Calculated properties

1. NaIO2F2 in Cmcm, no. 63, (010)-plane biaxial strain: +1.2%: PBEsol volume 15.9 Å³/atom; vs expt.: unstrained NaIO2F2 (Cmcm): volume = 15.43 Å³/atom (293 K, diffraction)
2. KMoS2 in P-1, no. 2: PBEsol volume 19.0 Å³/atom
3. TiNbCSi in R3m, no. 160, pressure: 2.5 GPa: SevenNet-l3i5 (machine-learned potential) volume 13.3 Å³/atom
4. Sc2O3 in C2/m: PBE volume 13.3 Å³/atom; vs expt.: Sc2O3 (Ia-3): volume = 11.89 Å³/atom (296 K, diffraction)
5. W2Mo2Se3Te5 in P3m1, no. 156, (0001)-plane biaxial strain: +1.6%: rev-vdW-DF2 volume 24.0 Å³/atom
6. YInAlN3 in P3m1: PET-MAD-S 1.6+D3(BJ) (machine-learned potential) volume 11.6 Å³/atom
7. V2WP3 in P-62c, no. 190: PET-OMAD-S (machine-learned potential) volume 13.4 Å³/atom
8. NaGaF4 in Cmcm: PBEsol volume 16.0 Å³/atom
9. NbAl5 in P6322, no. 182: r2SCAN volume 16.0 Å³/atom
10. Na2BiSbO6 in R3, no. 146, (0001)-plane biaxial strain: +1%: SCAN volume 13.7 Å³/atom
11. PtOS in P3m1: rVV10 volume 14.8 Å³/atom
12. Li3Sb in Fm-3m: PBE volume 17.6 Å³/atom; vs expt.: volume = 17.75 Å³/atom (diffraction)